DFT results

## trigonal Ni2Sn5 [P-3m1]
r2SCAN meta-GGA results
shear modulus: 24 GPa
E-modulus: 65 GPa

## trigonal Cu23O12 [P-3m1]
r2SCAN meta-GGA results
magnetization M: 0.00 μ_B/atom

## monoclinic TiWO4 [P2/m]
r²SCAN+U results
energy to create one oxygen vacancy on a crystal facet: 4.42 eV

## Na2Si5O11 [Cmc21]
r2SCAN meta-GGA results
calculated band gap E_g: 5.54 eV

## brannerite-type MgV2O6 (20-1) [C2/m], on: anion
r²SCAN+U results
H adsorption energy at an anion site: -0.80 eV

## trigonal Nb7N9 [P3121]
r2SCAN meta-GGA results
ρ_calc: 7.05 g/cm3
E_hull (compound itself excluded from the hull): 14 meV atom⁻¹
E_coh: 6.73 eV atom⁻¹

## tetragonal NH4CuF3 [I4/mcm]
r2SCAN meta-GGA results
cell volume per atom: 7.5 Å³ per atom

## rhombohedral Ni3Ga2Te2 [R-3m]
r2SCAN meta-GGA results
K_0: 45 GPa

## tetragonal KLiPt3Zn2Al3 [P4/nmm]
r²SCAN+rVV10 results
shear modulus: 22 GPa
E-modulus: 57 GPa

## orthorhombic Cu2W4O11Te2 [Cmcm]
r2SCAN meta-GGA results
formation enthalpy: -1.81 eV atom⁻¹

## trigonal In2Al2TeS5 [P31]
HSE06 hybrid DFT results
cell volume per atom: 25.7 Å³ per atom

## monoclinic Pd4AuIn [C2/m], C interstitial
r2SCAN meta-GGA results
E_bind (single C interstitial): -2.26 eV
effective volume of one added carbon atom: 11.1 Å³
ΔM_tot of the cell on adding one C atom: 0.00 μB

## orthorhombic Pd2O3 [Cmmm]
r2SCAN meta-GGA results
cell volume per atom: 11.6 Å³ per atom

## Ti2Ta3Hg2C4 [P-3m1]
r2SCAN meta-GGA results
magnetization M: 0.00 μ_B/atom

## Sr15AcBiCr15O64 [P-4]
r2SCAN meta-GGA results
cell volume per atom: 14.0 Å³ per atom

## orthorhombic GaCrMo2O8 [Immm]
r2SCAN meta-GGA results
K_0: 239 GPa

## Ca5YGe3 [Cccm], (111) surface
r2SCAN meta-GGA results
vacuum work function: 2.58 eV

## tetragonal K3W2Si2N8 (112) [P-4]
r2SCAN meta-GGA results
surface formation energy: 1.06 J/m²

## BaAgCuTe2 [Pnma]
HSE06+D3 results
calculated min. direct gap: 1.36 eV
calculated SOC-corrected band gap: 1.18 eV
ρ_calc: 7.10 g/cm3
E_hull (compound itself excluded from the hull): 3 meV atom⁻¹

## 3R-MoSe2 [R3m]
DD-r²SCANH with spin-orbit coupling results
calculated band gap E_g: 1.34 eV
measured: MoSe2 (R3m): optical gap 1.54 eV (nanostructure, 1 layer, photoluminescence)

## Mg2WMoN4 [P-6m2]
r2SCAN meta-GGA results
shear modulus: 208 GPa
E-modulus: 498 GPa

## monoclinic Li3NbO4 [C2/m]
HSE06 hybrid DFT results
calculated min. direct gap: 5.48 eV

## Ba8Zn9Al2Si35 [R3]
r2SCAN meta-GGA results
average energy of a set of vacancies: 1.74 eV

## rhombohedral PdZr2AsTe2 [R3m]
r2SCAN meta-GGA results
magnetization M: 0.00 μ_B/atom